Simulation summary

* CuGeSbTe (R3m), [0001], [11-20] shear strain component = +3.6%: HISS computed band gap E_g 0.00 eV
* IrRh3In4 (Im-3m): hybrid DFT (HSE06) density of states within about 0.4 eV of the Fermi energy 0.329 states/eV per atom, ω_max(Γ) of the simulation cell 207.0 1/cm, ΔE_mix vs. Pm-3m RhIn and Pm-3m IrIn -8.320 meV atom⁻¹
* GeS2 (I41/amd): HISS computed direct band gap 2.507 eV
* RbH2PO3S (Cm): DFT (PBEsol) average electron effective mass 0.44 m₀
* delafossite PdCoO2 (R-3m), +1.5% uniaxial strain along [1-100]: MACE-MPA-0 (machine-learned potential) strain energy 0.980 meV atom⁻¹, uniaxial stress (tension positive) 1.891 GPa
* Zn8SeTe7 (P3m1), -3% biaxial strain in the (10-10) plane: hybrid DFT (HSE06) lowest optical phonon frequency at Γ (imaginary shown as negative) 19.92 1/cm
* TiMoWAl (P4mm): DFT (PBEsol) single-crystal elastic constant C13 143.4 GPa, single-crystal elastic constant C33 247.7 GPa, single-crystal elastic constant C44 116.5 GPa, Drude ħω_p (rms average over x, y and z) 3.192 eV, in-plane Drude plasma frequency 3.575 eV, Drude ħω_p (c-axis component) 2.237 eV
* Nb4W3Al (Pmmm): MACE-MPA-0 (machine-learned potential) bulk modulus B 225 GPa
* LaCoNiP2 (I-4m2): DFT (r2SCAN) a-axis lattice constant 3.807 Å, ρ 6.557 g/cm3, average nearest-neighbour interatomic distance 2.416 Å, shortest bond length from La to its first coordination sphere 3.137 Å, first-shell La bond distance (max.) 3.371 Å
* BaCaMo2O8 (I-4): DFT (r2SCAN) computed band gap E_g 4.04 eV
* LuAl2N3 (Imm2): revTPSS (remark: doubtful: it includes the strain energy of another functional's geometry) ΔE_f -1.42 eV atom⁻¹
* PtNiGe2Si2 (R-3m), +2.4% [0001] uniaxial strain: r2SCAN+SOC computed band gap E_g 0.00 eV
* Pt3S8 (R-3): HISS mean atomic volume 17.9 Å^3/atom
* Hg3In3As2PSe3 (Cm), biaxially strained by +4.5% in the (010) plane: HISS+SOC computed direct band gap 0.238 eV, strain energy 45.78 meV atom⁻¹, mean in-plane stress σ_∥ (positive = tensile) 5.167 GPa
* Sc2PbS4 (R-3m): r2SCAN+D3(BJ) ρ 3.954 g/cm3, average nearest-neighbour interatomic distance 2.541 Å, a-axis lattice constant 3.786 Å, average distance from the Pb site to its 6 nearest neighbors 2.675 Å [lab value: Sc2PbS4 (orthorhombic): density 4.711 g/cm³ (X-ray density)]
* Lu2ScCo3C6 (C2): DFT (PBEsol) density of states within about 0.4 eV of the Fermi energy 0.429 states/eV per atom, Hill shear modulus 107.5 GPa, isotropic Young's modulus in the Voigt–Reuss–Hill (VRH) scheme 272.0 GPa, ω_max(Γ) of the simulation cell 1343 1/cm, ΔE_mix vs. Amm2 ScCoC2 and Amm2 LuCoC2 6.427 meV atom⁻¹, Poisson's ratio (Voigt–Reuss–Hill average) 0.265
* hexagonal Y2O3 (P-3m1), +2.25% [1-100] uniaxial strain: PET-MAD-S 1.6 (machine-learned potential) mean atomic volume 13.6 Å^3/atom [lab value: unstrained Y2O3 (Ia-3): volume 14.91 Å³/atom (diffraction)]
* CaMgPH (R-3m): DFT (r2SCAN) mean atomic volume 18.5 Å^3/atom
* cubic SrFeO3: DFT (r2SCAN) mean atomic volume 11.2 Å^3/atom
* Nb2MoRu9 (P-3m1): DFT (PBEsol) polycrystalline longitudinal sound velocity 6.609 km s⁻¹, transverse elastic wave velocity in the polycrystal 3.626 km s⁻¹, θ_D from the mean sound velocity 497.9 K
* Cu3Al (Pmm2): MACE-MPA-0 (machine-learned potential) ΔE_f -0.15 eV atom⁻¹ [lab value: Cu3Al (phase not stated): formation enthalpy -16.8 kcal/mol (298 K)]
* Ti2V2CN3 (Imm2): HSE12+SOC computed band gap E_g 0.00 eV
* HgSb2Se2Cl2 (C2/m): hybrid DFT (HSE06) computed direct band gap 1.454 eV
* ScReNi4 (F-43m): DFT (r2SCAN) (remark: without LO-TO splitting) ω_max(Γ) 384 1/cm